First-principles data

Formula, Symmetry, Case, Functional, Remark, Result, observed
tetragonal Al2NiMo, No. 123, -, r2SCAN, "doubtful: differences from other cells or methods may come from unequal k-meshes, smearings or other settings", lowest q = 0 optical phonon frequency ν_opt (minus sign if imaginary) 126.6 1/cm, -
SrAl2Te4, P4/nbm, -3% biaxial strain in the (110) plane, r2SCAN, without LO-TO splitting, highest Γ-point phonon frequency 378 1/cm, -
tetragonal CuNiCaSi2, No. 119, -, PBEsol, without LO-TO splitting, highest Γ-point phonon frequency 374 1/cm, -
rhombohedral B7P2Bi3Sb2, No. 160, -, r2SCAN, -, V/N 17 Å³/atom, -
rhombohedral GaIn3Mg2O8, No. 166, -3.6% biaxial strain in the (11-20) plane, HSE06, -, calculated minimum direct band gap 3.789 eV, -
cubic Al2Pd, No. 225, +4.5% shear strain between [110] and [001], PET-MAD-S 1.6 (machine-learned potential), -, E_strained − E_unstrained 3.241 meV per atom; τ 1.327 GPa, -
hexagonal GaNiY, No. 194, -, PBEsol, doubtful, electronic density of states near the Fermi level (within about 0.2 eV) 0.744 states/eV per atom, -
tetragonal SnTl2ZnAs4, No. 121, -, MACE-MPA-0 (machine-learned potential), -, lowest q = 0 optical phonon frequency ν_opt (minus sign if imaginary) 37.51 1/cm, -
tetragonal ZnSiSb2, No. 122, "+1% biaxial strain in the (100) plane, other dimensions held", TASK, -, calculated band gap 1.2 eV, -
rhombohedral GaInS2, No. 160, -, PET-OMat-S+D3(BJ) (machine-learned potential), without LO-TO splitting, highest Γ-point phonon frequency 330 1/cm, -
L12 PtNi3, Pm-3m, "+2% biaxial strain in the (110) plane, other dimensions held", HSE06, "doubtful: the cells may be in different spin or electronic states, so their differences needn't come from the stated change", magnetic moment per atom 0.9 μ_B/atom, "unstrained PtNi3 (Cu3Au type (L1_2), ordered, Pm-3m): saturation moment per atom 0.38 μB (annealed, ordered; extrapolated to 0 K)"
tetragonal Zn2MgO3, No. 139, +1.6% biaxial strain in the (001) plane, PET-MAD-S 1.6 (machine-learned potential), -, "isotropic average of the lattice thermal conductivity tensor at 300 K 10.26 W/mK; phonon thermal conductivity κph in the plane normal to c at 300 K 10.82 W/mK; κl,avg (300 K, no isotope scattering) 10.38 W/mK", -
Pb3S2Se, C2/c, -, PET-OMat-S (machine-learned potential), -, lowest q = 0 optical phonon frequency ν_opt (minus sign if imaginary) 14.27 1/cm, -
rhombohedral TaS2 (tantalum(IV) sulfide), No. 166, -0.8% uniaxial strain along [1-100], HSE06+D3(BJ), -, V/N 18 Å³/atom, unstrained TaS2 (Fmm2): volume 35.06 Å³/atom (diffraction)
trigonal GeSnO, No. 156, -, rVV10, -, enthalpy of formation -0.5 eV/atom, -
Ba2SrAs2, P-3m1, -, SOGGA, -, elastic stiffness coefficient c33 50.89 GPa; elastic stiffness coefficient c44 18.60 GPa; polycrystalline Poisson's ratio ν (Hill average) 0.318; longitudinal sound velocity vl (polycrystalline) 3.313 km s⁻¹; polycrystalline transverse sound velocity 1.711 km s⁻¹; ΘD (elastic) 175.0 K, -
orthorhombic RuB2 (ruthenium diboride), No. 59, -, HISS, -, V/N 9 Å³/atom, volume 8.97 Å³/atom (diffraction)
triclinic InB4PSb3As, No. 1, -, r2SCAN, -, mean As–neighbor distance (3 nearest neighbors) 2.153 Å, -
L10 manganese aluminum, -, -2.4% biaxial strain in the (110) plane, HSE06, -, calculated band gap 0.0 eV, -
rhombohedral TlAgNa2Br6, No. 146, -, r2SCAN, doubtful, hole eff. mass (directional harmonic avg.) 1.724 m0, -
β-HfBaP2O8, -, -, LDA+U, -, electron effective mass m* 0.64 m0, -
tetragonal GaCu2Pd, No. 123, -, r2SCAN, -, electronic density of states near the Fermi level (within about 0.2 eV) 0.409 states/eV per atom; avg. Fermi velocity vF 6.798 10⁵ m/s, -
hexagonal Sr3Ca3As4P2, No. 189, -, r2SCAN, -, elastic stiffness coefficient c44 28.81 GPa; polycrystalline Poisson's ratio ν (Hill average) 0.247; longitudinal sound velocity vl (polycrystalline) 4.858 km s⁻¹; polycrystalline transverse sound velocity 2.816 km s⁻¹; ΘD (elastic) 306.9 K, -
orthorhombic B3N2P, No. 21, at 6 GPa, r2SCAN, -, "lowest q = 0 optical phonon frequency ν_opt (minus sign if imaginary) 376.3 1/cm; isotropic average of the lattice thermal conductivity tensor at 300 K 107.8 W/mK; κl,avg (300 K, no isotope scattering) 115.3 W/mK", -
tetragonal InAsO4 (indium(III) arsenate), No. 82, -, SevenNet-0 (machine-learned potential), -, enthalpy of formation -1.3 eV/atom, InAsO4 (phase not stated): formation enthalpy -233.8 kcal/mol (298 K)
BaPtAl2, R3m, -, BEEF-vdW, -, enthalpy of formation -0.7 eV/atom, -
trigonal ThK2Br6, No. 162, -1% uniaxial strain along [11-20], HSE06+D3(BJ), -, calculated minimum direct band gap 5.614 eV; E_strained − E_unstrained 0.134 meV per atom; σ_uniaxial (tensile > 0) -0.117 GPa, -
trigonal Zn2MgSe2Te, No. 156, -, PBEsol, -, V/N 26 Å³/atom, -
tetragonal Na2Ca2SeTeF2, No. 99, -, SevenNet-0 (machine-learned potential), -, elastic stiffness coefficient c44 1.54 GPa; polycrystalline Poisson's ratio ν (Hill average) 0.417; longitudinal sound velocity vl (polycrystalline) 3.834 km s⁻¹; polycrystalline transverse sound velocity 1.447 km s⁻¹; ΘD (elastic) 175.5 K, -
tetragonal NiMgP, No. 129, -, PBEsol, -, incompressibility 114 GPa, -
tetragonal BiCa4SeSI, No. 119, -, r2SCAN, doubtful, hole eff. mass (directional harmonic avg.) 0.454 m0, -
orthorhombic ZrSi2C3, No. 25, -, HSE06, -, enthalpy of formation -0.1 eV/atom, -